| Formula | Space group | Case | Method | Remark | Result | experiment |
|---|---|---|---|---|---|---|
| Co3Pt3Fe2 | R3m | - | EAM (force field) | - | volume 13 Å³/atom | - |
| WN | P63mc | at 8 GPa | PBE | - | density of states within about 0.2 eV of the Fermi level 0.668 states/eV per atom; mean Fermi velocity 4.062 10⁵ m/s; enthalpy relative to the WC type structure 89.47 meV/atom | - |
| Ba3ZrTi2O9 | Amm2, No. 38 | -2% [100] uniaxial strain | PET-MAD-S 1.6 (machine-learned potential) | - | energy relative to the unstrained cell 4.063 meV/atom; uniaxial stress, positive in tension -4.657 GPa | - |
| Bi2FeAlO6 | R3, No. 146 | - | PBE | not the ground state | lattice constant a 5.540 Å; lattice constant c 13.85 Å; density 8.076 g/cm³; mean distance to the nearest neighbour 2.005 Å | - |
| NaCd3 | Pm-3m, No. 221 | - | PET-MAD-S 1.6 (machine-learned potential) | - | formation energy -0.1 eV/atom | - |
| rock salt LaN | Fm-3m, No. 225 | - | PW91 | - | theoretical band gap 0.0 eV | - |
| ZrNiAl | P-62m, No. 189 | biaxial ε∥ = -1.5%, (0001) plane | PBEsol | doubtful | energy relative to the unstrained cell 0.661 meV/atom | - |
| CuTe | Fm-3m, No. 225 | - | rSCAN | - | density of states within about 0.2 eV of the Fermi level 0.484 states/eV per atom; mean Fermi velocity 9.523 10⁵ m/s | - |
| TaNbC | P3m1, No. 156 | -3% [0001] uniaxial strain | PET-OMAD-S (machine-learned potential) | - | volume 14 Å³/atom | - |
| TiPd4AlI2 | Imm2, No. 44 | biaxial ε∥ = -1.2%, (001) plane | PBE+D3(BJ) | - | longest distance from Pd to its first shell of neighbours 2.918 Å; strain normal to the (001) plane 1.792 % | - |
| zinc blende ZnS | - | - | MACE-MPA-0 (machine-learned potential) | - | shear modulus (Hill average) 31.00 GPa; Young's modulus (Hill average) 81.17 GPa; elastic constant C11 93.14 GPa; elastic constant C12 59.76 GPa; elastic constant C44 46.87 GPa; Poisson's ratio (Hill average) 0.309 | shear modulus = 32.3 GPa (sphalerite, isotropic polycrystal average), Young's modulus = 74.5 GPa (Cleartran), C11 = 104.62 GPa (β, single crystal), C12 = 65 GPa (cubic, single crystal), C44 = 44.6 GPa (cubic), Poisson's ratio = 0.29 (sphalerite, CVD material) |
| 1T-NbSe2 | - | - | r2SCAN+rVV10 | - | volume 22 Å³/atom | NbSe2 (P-6m2): volume = 21.56 Å³/atom (diffraction) |
| MnCoSb2As2 | Pm | at 8 GPa | LDA | - | theoretical band gap 0.0 eV | - |
| PbFCl-type BaFCl | - | biaxial ε∥ = +1.6%, (001) plane | PBE | - | theoretical band gap 5.5 eV | - |
| cubic SrSnO3 | - | - | PBEsol+D3(BJ) | - | volume 13 Å³/atom | SrSnO3 (Pnma): volume = 13.13 Å³/atom (diffraction) |
| ordered AlP0.2As0.8 | R3m, No. 160 | - | PET-OMat-S (machine-learned potential) | without LO-TO splitting | highest zone-center phonon 430 cm-1 | - |
| rutile GeO2 | P42/mnm | at 10 GPa | rigid-ion Morse (force field) | - | volume 9 Å³/atom | GeO2 (P42/mnm) at ambient pressure: volume = 9.23 Å³/atom (diffraction) |
| SrNi2Ag3 | P6/mmm, No. 191 | biaxial ε∥ = +0.5%, (0001) plane | PBEsol | - | strain normal to the (0001) plane -0.392 % | - |
| SnGe2SiO8 | Imm2, No. 44 | 12 GPa | vdW-DF-C09 | - | electron effective mass 0.28 m_e | - |
| MgSnZn2O4 | P-42m, No. 111 | - | MACE-MPA-0+D3(BJ) (machine-learned potential) | - | lowest optical phonon at the zone centre (negative if imaginary) 72.76 cm⁻¹ | - |
| HgBiO2 | P63/mmc, No. 194 | 6 GPa | BLYP | - | density of states within about 0.2 eV of the Fermi level 0.466 states/eV per atom | - |
| AgCuO4 | Imma, No. 74 | +2% [010] uniaxial strain | PBE | - | lattice constant a 5.572 Å; lattice constant b 6.288 Å; lattice constant c 9.315 Å; density 4.790 g/cm³; mean distance to the nearest neighbour 1.960 Å; shortest distance from O to its first shell of neighbours 1.886 Å | - |
| ZnGeN2 | P21/c, No. 14 | -1% [100] uniaxial strain | HSE06@PBE | - | theoretical smallest direct gap 2.783 eV | unstrained ZnGeN2 (Pna21): band gap = 3.2 eV (powder, diffuse reflectance at room temperature) |
| TiW2 | Fmmm, No. 69 | - | LAK | - | density of states within about 0.2 eV of the Fermi level 0.870 states/eV per atom; mean Fermi velocity 4.725 10⁵ m/s | - |
| Sc2GaN3 | P-3m1, No. 164 | using the Sc2AlN3 cell parameters | SevenNet-l3i5 (machine-learned potential) | - | elastic constant C44 83.40 GPa; Poisson's ratio (Hill average) 0.310; longitudinal speed of sound in a polycrystal 8.300 km/s; transverse speed of sound in a polycrystal 4.357 km/s; elastic Debye temperature 663.5 K | - |
| Ba3Mn10O17 | R-3m, No. 166 | - | PBE+U | - | largest spin moment on one atom 4.420 μB | - |
| ordered Zr0.5Ti0.5H | Pmmm, No. 47 | - | PBEsol | - | lattice constant a 3.023 Å; lattice constant b 3.099 Å; lattice constant c 4.765 Å; density 5.250 g/cm³; mean distance to the nearest neighbour 1.904 Å; shortest distance from Zr to its first shell of neighbours 2.013 Å | - |
| cubic CaTiO3 | Pm-3m | at 16 GPa | LDA | - | theoretical smallest direct gap 2.317 eV | CaTiO3 (orthorhombic perovskite, Pnma) at ambient pressure: smallest direct gap = 3.5 eV (Gamma-Gamma, approximate) |
| KBa4Sb3O | I4/mcm, No. 140 | biaxial ε∥ = -2.25%, (010) plane | SevenNet-l3i5 (machine-learned potential) | - | volume 36 Å³/atom | - |
| ZrSi3C2Ge2 | P3m1, No. 156 | - | r2SCAN | - | density of states within about 0.2 eV of the Fermi level 0.250 states/eV per atom | - |
| CaZnGeAs2 | P-6m2, No. 187 | - | r2SCAN+rVV10 | - | formation energy -0.5 eV/atom | - |
| ordered TaAs0.5P0.5 | Imm2, No. 44 | biaxial ε∥ = -3%, (001) plane | PBE | - | density of states within about 0.2 eV of the Fermi level 0.134 states/eV per atom; energy relative to the unstrained cell 34.40 meV/atom; mean in-plane stress, positive in tension -11.11 GPa | - |